Simulation summary

Q: What does PBE0@PBE give for the (10-11) surface of Li2SnN2 in P-3m1 (10.1 Å film)?
A: The theoretical smallest direct gap is 2.943 eV.

Task: estimate the GGA-PBEsol result for the 3C-SiC(110) surface in No. 216 (H-terminated 7.7 Å slab).
Answer: theoretical smallest direct gap 2.067 eV
As measured, bulk SiC (3C, F-43m) has a smallest direct gap of 6.0 eV (298 K).

Q: What does DFT-LDA give for a sheet of HfZrS4 in C2/m (2 layers)?
A: The theoretical smallest direct gap is 0.940 eV.

Q: What does GGA-PBE give for the (11-20) surface of ZnHgSTe in P3m1 (4.3 Å film)?
A: The theoretical smallest direct gap is 1.999 eV.

Task: estimate the HSEsol result for an isolated sheet of trigonal PtS₂ in No. 164 (1-layer).
Answer: theoretical smallest direct gap 2.829 eV

Task: estimate the HSE result for the tetragonal BiSrBaCl(110) surface in No. 123 (13.2 Å thick film).
Answer: theoretical smallest direct gap 0.838 eV

Q: What does DFT-LDA give for an isolated sheet of rhombohedral GaS in No. 166 (2-layer)?
A: The theoretical smallest direct gap is 2.103 eV.
Experimentally, GaS (3-layer polytype, R-3m) has a band gap of 2.55 eV (film, room-temperature photoluminescence).

Task: estimate the r²SCAN+D3(BJ) result for an isolated sheet of trigonal GeSSe in No. 156 (2-layer).
Answer: theoretical smallest direct gap 0.777 eV

Task: estimate the DFT-LDA result for an isolated sheet of hexagonal InTe in No. 194 (1-layer).
Answer: theoretical smallest direct gap 1.717 eV
Experiment gives InTe (P63/mmc) a band gap of 1.8 eV (film, 2 layers, scanning tunnelling spectroscopy).

Task: estimate the HSE result for the scheelite-type BiAsO₄(001) surface (8.7 Å thick film).
Answer: theoretical smallest direct gap 4.165 eV

Task: estimate the HSE06@PBE result for the trigonal HgMg₃STe₃(112̄0) surface in No. 156 (8.9 Å thick film).
Answer: theoretical smallest direct gap 2.435 eV

Task: estimate the PBE0@PBE result for the CuPt-ordered In₀.₅Ga₀.₅P(112̄0) surface (8.1 Å thick film).
Answer: theoretical smallest direct gap 2.813 eV
In the lab, bulk In0.5Ga0.5P (CuPt-ordered, R3m) shows a band gap of 1.8 eV (298 K, spontaneously ordered sample, approximate value).